First-principles data

Formula & Space group & observed & Method & Remark & Result \\
\hline
Al5As3S3 & Cm & - & r²SCAN & - & formation energy per atom -0.87 eV atom⁻¹ \\
LiBa$_{2}$Cu & P6$_{3}$/mmc, no. 194 & - & r²SCAN & - & 300 K resistivity of 8-nm-wide square nanowires from r2SCAN, corrected for spin-orbit interaction where applicable 86.5 uOhm cm; r2SCAN Drude scattering time τ of electrons at 300 K, including any SOC correction 17.1 fs; r2SCAN Ziman electron-phonon resistivity at 77 K, SOC-corrected where applicable 13.89 uOhm cm; ħω_p (r²SCAN) 2.13 eV; phonon-limited TCR at 300 K (r2SCAN, including any SOC correction) 0.345 % per K; ρ$_{max}$/ρ$_{min}$ over directions (r2SCAN, SOC-corrected where applicable) 1.00 \\
3R-cuprous ferrite & - & - & r2SCAN+U+rVV10 & - & shear elastic modulus 49 GPa; Young's modulus E 134 GPa \\
CaCoSi$_{2}$O$_{6}$ & C2/c, no. 15 & - & Boltzmann equation in r2SCAN+U & without scattering by spins & lattice thermal conductivity anisotropy κ$_{max}$/κ$_{min}$ at 300 K (r2SCAN+U, BTE) 1.78; κ$_{lat}$ along the lowest-conductivity axis (T = 300 K, BTE, r²SCAN+U) 5.32 W/(m·K); average κ$_{lat}$ (r2SCAN+U, 300 K) 7.00 W/(m·K) \\
CaTiTeO$_{6}$ & P312, no. 149 & - & r²SCAN & - & r2SCAN Boltzmann-transport lattice thermal conductivity κ$_{l}$ along the best-conducting direction at 300 K 8.46 W/(m·K) \\
Hf$_{2}$Zr$_{2}$N$_{3}$(201) surface & C2/m, no. 12 & - & r²SCAN & - & γ$_{surf}$ 1.92 J/m² \\
Li$_{2}$SnS$_{3}$ & C2/c, no. 15 & band gap 2.38 eV & HSE06 & - & computed direct gap E$_{g}$^dir 2.35 eV \\
HfIrZn & Pnma & - & r²SCAN & - & formation energy per atom -0.72 eV atom⁻¹ \\
Fe2C & Pnnm & Fe2C (phase not stated): formation enthalpy 20.6 kJ/mol (298 K) & r²SCAN & - & formation energy per atom 0.20 eV atom⁻¹ \\
ordered Fe$_{5}$Ga$_{0.5}$Al$_{2.5}$ & I422, no. 97 & - & r²SCAN & the magnetic order is undecided & largest local moment 2.68 μ_B; saturation magnetization 1.37 T; unsigned degree of spin polarisation at E$_{F}$ 34 %; min(E$_{non}$-FM) − E$_{FM}$ 3 meV per magnetic atom \\
GdY$_{2}$Ni$_{9}$ & R$\bar{3}$m, no. 166 & - & r2SCAN, with independent particles & - & optical constant k of the film at 365 nm 2.76; real part of the film's complex refractive index at 365 nm 2.00 \\
SrY$_{2}$Se$_{4}$ & Pnma, no. 62 & - & the Wannier-Mott model (on r2SCAN's masses and permittivity) & - & exciton binding energy in the hydrogenic Wannier model 0.102 eV; exciton Bohr radius (Wannier-Mott model) 11.4 angstrom \\
YAlC & Cmcm & - & linear response in r2SCAN & - & EPC constant λ 0.18 \\
Nb$_{2}$Co$_{3}$Ga$_{2}$ & R3m, no. 160 & - & PBEsol & - & magnetic moment 0.14 μ_B/atom \\
cadmium pyrophosphate (Cd$_{2}$P$_{2}$O$_{7}$) & P$\bar{1}$, no. 2 & - & HSE06 & - & formation energy per atom -2.02 eV atom⁻¹ \\
Ti$_{3}$W & P2$_{1}$/m, no. 11 & - & r²SCAN & - & shear elastic modulus 47 GPa; Young's modulus E 127 GPa \\